Formula  Symmetry  Method  Volume [Å3/atom]  observed
BaPPd  #198  DFT-r2SCAN  24.0  -
C12H12O7  P-1  r²SCAN+rVV10  8.8  -
FeCo3  P4/mmm  DFT-r2SCAN  11.2  -
Mo3Ni  #65  DFT-r2SCAN  14.3  -
LaScCu2As4  P4mm  DFT-r2SCAN  18.9  -
CaNi4Y  #216  DFT-r2SCAN  15.0  -
ScMgZn  P-62m  DFT-r2SCAN  19.7  -
C13H19N3S2  #2  r²SCAN+rVV10  9.5  -
La2MgO6Ti  #148  DFT-r2SCAN  12.1  La2MgO6Ti (P21/c): volume 12.10 Å³/atom (diffraction)
Ir2K3O6  #148  DFT-r2SCAN  16.3  volume 16.19 Å³/atom (290 K, diffraction)
InNa2Pd3  #166  DFT-r2SCAN  19.2  -
Ag2O5S  #12  DFT-r2SCAN  14.7  -
NiPuBr6  C2/m  r²SCAN+U+rVV10  29.7  -
Ag2S8U3  #12  r²SCAN+rVV10  24.5  -
InIr2Ta2  #127  DFT-r2SCAN  17.5  -
CsGeLuS3  #11  r²SCAN+rVV10  28.2  -
Hg-1212 (Ba2CaCu2HgO6)  -  r²SCAN+U  16.0  -
Pd6AuBi  Fm-3m  DFT-r2SCAN  16.3  -
Cu5RuSc6  #65  DFT-r2SCAN  16.9  -
Cs5Br2Cl3  C2/m  r²SCAN+rVV10  43.8  -
As4Co4TiZr2  #6  DFT-r2SCAN  15.4  -
Bi5In4Sr5  #104  r²SCAN+rVV10  33.2  -
AgCaS3Y  #12  DFT-r2SCAN  22.1  -
Ag2SbTe5  #2  r²SCAN+rVV10  28.9  -